{"compound": "AlAsO4", "space_group": "I-4", "method": "HSE06@PBE", "computed electronic band gap [eV]": 6.31}
{"compound": "Au2InSb", "space_group": "No. 11", "system": "(100) facet, thickness t = 11.2 Å", "method": "WC", "computed electronic band gap [eV]": 0.00}
{"compound": "ZrRuSi2", "space_group": "No. 26", "method": "DFT (PBEsol)", "computed electronic band gap [eV]": 0.00}
{"compound": "SnSe2", "space_group": "No. 122", "system": "(110) facet, thickness t = 10.2 Å", "method": "r2SCAN+rVV10", "computed electronic band gap [eV]": 1.42, "experiment": "bulk SnSe2 (P-3m1): band gap 1.02 eV"}
{"compound": "rock-salt ZnO", "system": "(001) facet, thickness t = 10.7 Å", "method": "DFT (PBEsol)", "computed electronic band gap [eV]": 0.80, "experiment": "ZnO (phase not stated): band gap 3.4 eV (intrinsic, undoped)"}
{"compound": "WMo2S3Se3", "space_group": "No. 8", "system": "ultrathin sheet, 1L", "method": "DFT-LDA", "computed electronic band gap [eV]": 1.72}
{"compound": "NaBiTi2O6", "space_group": "No. 146", "method": "HSE06 hybrid DFT", "computed electronic band gap [eV]": 3.94, "experiment": "NaBiTi2O6 (alloy, R3c): band gap 3.26 eV (diffuse reflectance)"}
{"compound": "Ba7SrZn4S12", "space_group": "No. 6", "method": "DFT-LDA", "computed electronic band gap [eV]": 1.98}
{"compound": "ZnTe", "system": "(110) facet, thickness t = 6.6 Å", "method": "DFT (PBE)", "computed electronic band gap [eV]": 1.70, "experiment": "bulk ZnTe (cubic, F-43m): band gap 2.26 eV (300 K)"}
{"compound": "WIrO4", "space_group": "No. 14", "method": "r2SCAN meta-GGA", "computed electronic band gap [eV]": 0.00}
{"compound": "SnGeBi4Te8", "space_group": "C2/m", "method": "HSE06@PBE", "computed electronic band gap [eV]": 0.68}
{"compound": "YLuTaNbO8", "space_group": "No. 3", "method": "LAK", "computed electronic band gap [eV]": 4.12}
{"compound": "InAlAs2", "space_group": "No. 156", "system": "(11-20) facet, thickness t = 8.3 Å", "method": "DFT-LDA", "computed electronic band gap [eV]": 1.45}
{"compound": "Au2CuSn", "space_group": "P4mm", "system": "(110) surface, 5.0 Å film", "method": "r2SCAN meta-GGA", "computed electronic band gap [eV]": 0.00}
{"compound": "WMoSi4", "space_group": "No. 11", "system": "(010) facet, thickness t = 6.8 Å", "method": "DFT (PBE)", "computed electronic band gap [eV]": 0.00}
{"compound": "TiGe2O6", "space_group": "No. 15", "system": "(001) facet, thickness t = 7.9 Å", "method": "HSE06 hybrid DFT", "computed electronic band gap [eV]": 0.48}
{"compound": "C", "space_group": "R-3m", "method": "PBE+D2", "computed electronic band gap [eV]": 0.00, "experiment": "C (phase not stated): band gap 5.5 eV (293 K, insulating carbon)"}
{"compound": "vacancy-ordered double perovskite Cs2PtI6", "method": "SCAN", "computed electronic band gap [eV]": 0.67, "experiment": "optical gap 1.3 eV (powder, UV-vis-NIR with integrating sphere)"}
{"compound": "SnGeO4", "space_group": "Pmmm", "method": "r2SCAN meta-GGA", "computed electronic band gap [eV]": 1.51}
{"compound": "rock-salt YN", "space_group": "No. 225", "system": "(110) facet, thickness t = 6.9 Å", "method": "HSE06@PBE", "computed electronic band gap [eV]": 1.89, "experiment": "bulk YN (Fm-3m): band gap 1.5 eV"}
{"compound": "InGaSSe", "space_group": "No. 160", "system": "ultrathin sheet, 4-layer", "method": "r2SCAN+D3(BJ)", "computed electronic band gap [eV]": 0.71}
{"compound": "IrSbS", "space_group": "Pmn21", "system": "(100) surface, 11.5 Å film", "method": "DFT (PBE)", "computed electronic band gap [eV]": 0.00}
{"compound": "K4PtNiH4", "space_group": "No. 123", "system": "(110) facet, thickness t = 8.5 Å", "method": "HSEsol", "computed electronic band gap [eV]": 1.01}
{"compound": "NaCrS2", "space_group": "No. 164", "system": "(11-20) facet, thickness t = 7.0 Å", "method": "HSE03", "computed electronic band gap [eV]": 1.24}
{"compound": "RuCuAl2", "space_group": "No. 67", "system": "(110) facet, thickness t = 8.7 Å", "method": "DFT (PBEsol)", "computed electronic band gap [eV]": 0.00}
{"compound": "Cd3Zn3S4Se2", "space_group": "No. 156", "method": "HSE06 hybrid DFT", "computed electronic band gap [eV]": 2.14}
{"compound": "orthorhombic tridymite (SiO2)", "space_group": "No. 20", "system": "(110) facet, thickness t = 4.4 Å", "method": "HSE06@PBE", "computed electronic band gap [eV]": 7.35, "experiment": "bulk SiO2 (phase not stated): band gap 9.0 eV (300 K)"}
{"compound": "Ge4Si", "space_group": "No. 12", "system": "(100) facet, d_slab = 17.4 Å, hydrogen termination", "method": "GLLB-SC", "computed electronic band gap [eV]": 0.96, "experiment": "bulk Ge0.8Si0.2 (diamond, random alloy, Fd-3m): band gap 0.85 eV (300 K)"}
{"compound": "LaNiSi2", "space_group": "Cmcm", "system": "(001) surface, 4.1 Å film", "method": "DFT (PBEsol)", "computed electronic band gap [eV]": 0.00}
{"compound": "MgZnSi2As4", "space_group": "I-4", "method": "PBEsol+SOC", "computed electronic band gap [eV]": 1.02}
{"compound": "cubic double perovskite Ba2CaMoO6", "method": "HSE06@PBE", "computed electronic band gap [eV]": 3.94}
{"compound": "α-KHF2", "space_group": "I4/mcm", "method": "DFT (PBE)", "computed electronic band gap [eV]": 7.21}